Calculated properties

According to LDA+U, half-Heusler ErPdSb has a volume per atom of 22 Å³/atom. At the HSE06 level, rhombohedral SiSn (R-3m) shows a volume per atom of 27 Å³/atom. At the r²SCAN+SOC level, monoclinic Ba4Sr6PdPt (C2/m) shows a calculated band gap E_g of 0.0 eV. At the HSE06 level, moganite (SiO2) (C2/c) (-1.5% biaxial strain in the (100) plane) shows a calculated band gap E_g of 7.7 eV. Experimentally, unstrained SiO2 (phase not stated) has a band gap of 8.8 eV (approximate value). At the rVV10 level, gamma-SeO2 (Pmc21) shows a volume per atom of 15 Å³/atom. As measured, SeO2 (P42/mbc) has a volume of 14.58 Å³/atom (139 K, diffraction). According to SevenNet-0 (machine-learned potential), rhombohedral BaYbB2O6 (R-3) has a bulk modulus of 53 GPa. According to revTPSS, tetragonal Hf2SnSiO8 (I-4m2) (remark: doubtful: the cell and its end members may not have kept one structure) has an enthalpy of mixing ΔH_mix from the I41/amd end members HfSiO4 and HfSnO4 of 38.76 meV per atom. At the PET-MAD-S 1.6 (machine-learned potential) level, trigonal Pd9MgZn2 (P-3m1) shows a formation enthalpy of -0.4 eV atom⁻¹. At the HSE06 level, cubic LiFe2Si (Fm-3m) (remark: doubtful) shows a lowest optical phonon frequency at Γ (imaginary shown as negative) of 118.3 cm^-1. According to rVV10, monoclinic InBiS3 (C2/m) (remark: without LO-TO splitting) has an ω_max(Γ) of 285 cm^-1. According to MACE-MPA-0 (machine-learned potential), tetragonal LaYCu2O2Te2 (P4mm) has a lowest optical phonon frequency at Γ (imaginary shown as negative) of 50.31 cm^-1. According to AM05+U, Cu3CdZn2O6 (P3m1) has a density of states within about 0.4 eV of the Fermi energy of 0.409 states/eV per atom and a spin polarization P close to the Fermi level of -56.84 %.